Simulation summary

We ran r²SCAN+rVV10 on RbHO (space group Cmc21) and found that its cell volume per atom is 15.2 A^3/atom. We ran PET-OMat-S (machine-learned potential) on TiRh4Zn2Al (space group P4/mmm) and found that its E_f is -0.78 eV atom⁻¹. When Ti3Zn2Cd (space group Cmmm) is calculated with SOGGA, the electronic DOS in a window of about ±0.2 eV centered on the Fermi energy is 1.087 states/eV per atom, the DOS spin polarization near EF is -14.70 % and the largest local magnetic moment (spin contribution) is 0.353 μB. We ran r2SCAN meta-GGA on CaRu2SiP (space group I4mm) (on the lattice of SrRu2SiP) and found that its electronic DOS in a window of about ±0.2 eV centered on the Fermi energy is 0.456 states/eV per atom, its direction-averaged Drude plasma frequency is 4.161 eV, its intraband plasma frequency ωp (E ∥ ab) is 4.018 eV, its c-axis Drude plasma frequency is 4.434 eV, its orientation-averaged ρλ product is 15.08 10⁻¹⁶ Ω m² and its in-plane ρ0 × λ (⊥ c) is 15.89 10⁻¹⁶ Ω m². When BaPb3Se4 (space group Cmmm) (on the lattice of SrPb3Se4) is calculated with PET-MAD-S 1.6 (machine-learned potential) (remark: without LO-TO splitting), the highest-frequency Γ mode without LO–TO splitting is 161 cm⁻¹. When AuRhS2 (space group R-3m) is calculated with DFT (PBEsol), the Debye temperature ΘD from the average sound velocity is 262.0 K. When ordered In0.25Al0.75Sb (space group I-42m) is calculated with r2SCAN meta-GGA, the min. optical phonon freq. at Γ (imag. as negative) is 60.15 cm⁻¹, the average high-frequency dielectric constant is 11.10 and the direction-averaged n(0) is 3.332. We ran AM05 on cubic Laves phase HfNi2 and found that its cell volume per atom is 13.3 A^3/atom. In experiments on it, the volume is 13.72 Å³/atom (diffraction).